Formula	Space group	Case	Theory	Remark	Result	experiment
Zr₃N₂	R-3m	1.5 GPa	PBEsol	-	min. optical phonon freq. at Γ (imag. as negative) 94.77 cm-1	-
Ga₄NP₂As	Pmm2	-	PET-OMat-S (machine-learned potential)	-	ΔH_f -0.3 eV per atom	-
RbKAuAs	Ama2	1.5 GPa	BLYP	-	calculated band-gap energy 1.1 eV	-
ordered Ga₀.₇₅Al₀.₂₅P₀.₂₅As₀.₇₅	P3m1	(0001)-plane biaxial strain: +1%	r2SCAN	-	strain energy 2.492 meV/atom; avg. in-plane stress (+ = tension) 1.770 GPa	-
SnSi4C	Cm	-	HSE12s	-	V/N 18 A^3/atom	-
Ni3RhAl6	Amm2	-	PBEsol	-	V/N 13 A^3/atom	-
InAl4N5	R-3m	at 4 GPa	r2SCAN	-	min. optical phonon freq. at Γ (imag. as negative) 125.6 cm-1; lattice thermal conductivity at 300 K, averaged over x, y and z 21.62 W/m·K; phonon thermal conductivity κ_ph in the plane normal to c at 300 K 25.44 W/m·K; c-axis lattice thermal conductivity at 300 K 13.98 W/m·K; average lattice thermal conductivity of the isotopically pure crystal at 300 K 21.65 W/m·K	-
Hg2Cd2SeTe3	Fmm2	-	PBEsol	-	shear modulus (VRH average) 13.79 GPa; VRH Young's modulus 37.43 GPa; Voigt-Reuss-Hill Poisson ratio ν_VRH 0.358; longitudinal acoustic velocity (polycrystalline average) 3.010 km/s; polycrystalline transverse sound velocity 1.417 km/s; Debye temperature from elastic constants 148.2 K	-
RbK5P2	P3m1	-0.75% biaxial strain in the (0001) plane	HSE06	-	perpendicular strain ε_⊥ along the (0001) normal 0.283 %	-
InAlB2N4	Pm	-	PBEsol	-	m_e* 0.37 m_e	-
SrCuSi	P-6m2	-	OFR2	-	V/N 22 A^3/atom	-
silicon carbide (SiC)	Imm2	2 GPa	GFN1-xTB (tight binding)	-	V/N 12 A^3/atom	SiC (R3m) at ambient pressure: volume = 10.33 Å³/atom (diffraction)
InGa₂AsSb₂	P3m1	-	MACE-MPA-0 (machine-learned potential)	-	ΔH_f -0.1 eV per atom	-
K2IClF2	I4mm	-	HSE06	-	highest zone-center phonon frequency of the computed cell 351.0 cm-1	-
MgYAgAu	I4/mmm	-	HSE06	-	V/N 21 A^3/atom	-
BeCd3SeTe3	Amm2	-	PBEsol	-	V/N 29 A^3/atom	-
Ga₂Se₂Te	I4₁md	-	r2SCAN	without LO-TO splitting	highest phonon wavenumber at q = 0 (without LO–TO splitting) 285 cm-1	-
TiMnRhGe	F-43m	+0.8% biaxial strain in the (001) plane	LDA	doubtful: the gap is so narrow that the bands may be crossed or inverted	calculated direct gap E_g,dir 0.092 eV	-
2H-ScCuO₂	-	-	r2SCAN+D3(BJ)-ATM	-	min. optical phonon freq. at Γ (imag. as negative) 50.70 cm-1; mean clamped-ion dielectric constant 5.520; orientationally averaged refractive index in the long-wavelength limit 2.349; optical birefringence (extraordinary minus ordinary) -0.190	-
cristobalite-type BAsO4	I-4	-2.4% biaxial strain in the (110) plane	PET-MAD-S 1.6 (machine-learned potential)	-	min. optical phonon freq. at Γ (imag. as negative) 213.0 cm-1; lattice thermal conductivity at 300 K, averaged over x, y and z 39.72 W/m·K; phonon thermal conductivity κ_ph in the plane normal to c at 300 K 42.33 W/m·K; c-axis lattice thermal conductivity at 300 K 34.52 W/m·K; average lattice thermal conductivity of the isotopically pure crystal at 300 K 39.85 W/m·K	-
ordered Mg₀.₄Cd₀.₆Se₀.₆Te₀.₄	R3m	-1.2% uniaxial strain parallel to [0001]	r2SCAN+SOC	-	calculated band-gap energy 0.6 eV	-
ordered Mg₀.₅Zn₀.₅S₀.₂₅Te₀.₇₅	Pmm2	uniaxially strained by +3% along [100], zero transverse strain	r2SCAN	-	calculated direct gap E_g,dir 1.716 eV	-
rock-salt gallium nitride	Fm-3m	(111)-plane biaxial strain: -2%	TM	-	strain energy 11.22 meV/atom; avg. in-plane stress (+ = tension) -11.20 GPa	-
Zr2TiNb6	Fmmm	-	r2SCAN	without LO-TO splitting	highest phonon wavenumber at q = 0 (without LO–TO splitting) 187 cm-1	-
NbWAl	Imma	-	r2SCAN	-	density of electronic states g(E) within roughly 0.2 eV on either side of the Fermi level 0.614 states/eV per atom	-
Cu₂CdSiS₄	Pmn2₁	-1.5% uniaxial strain parallel to [010]	r2SCAN	-	calculated band-gap energy 1.4 eV	unstrained Cu2CdSiS4 (wurtz-stannite, Pmn21): band gap = 2.45 eV (300 K, indirect)
Ca₂MgGa₃	R-3m	fixed Ca₂MgAl₃ cell	HSE06	-	calculated band-gap energy 0.0 eV	-
Sr₄Zr₃PbO₁₂	P-1	-	PBEsol	-	B_0 150 GPa	-
B6P2AsSb3	P3m1	-2.4% biaxial strain in the (10-10) plane, other dimensions held	r2SCAN	-	mean nearest-neighbour (NN) spacing 2.045 Å; shortest bond length from B to its first coordination sphere 1.920 Å; maximum first-shell bond length around boron 2.244 Å	-
AuSbS₂	Pm	-	rev-vdW-DF2	doubtful	directional harmonic mean hole mass ⟨1/m_h*⟩⁻¹ 1.528 m_e	-
CaBiS₂Br	C2/m	-	WC	-	directional harmonic mean hole mass ⟨1/m_h*⟩⁻¹ 1.911 m_e	-
InTlS₂	I4/mcm	-	PBEsol	-	ΔH_f -0.1 eV per atom	-